Computed values

| formula | space group | method | computed band gap [eV] | experiment |
|---|---|---|---|---|
| Sr2Bi3FeO12 | P-31m | HSE06 | 2.7 | - |
| NaBiS2 | Fd-3m | HSE06 with spin-orbit coupling | 1.7 | NaBiS2 (alloy, Fm-3m): band gap 1.4 eV (nanostructure, optical absorption) |
| Ta4Ni3P4 | Pm | r²SCAN | 0.0 | - |
| LaGaSb2 | No. 20 | r2SCAN+rVV10 | 0.0 | - |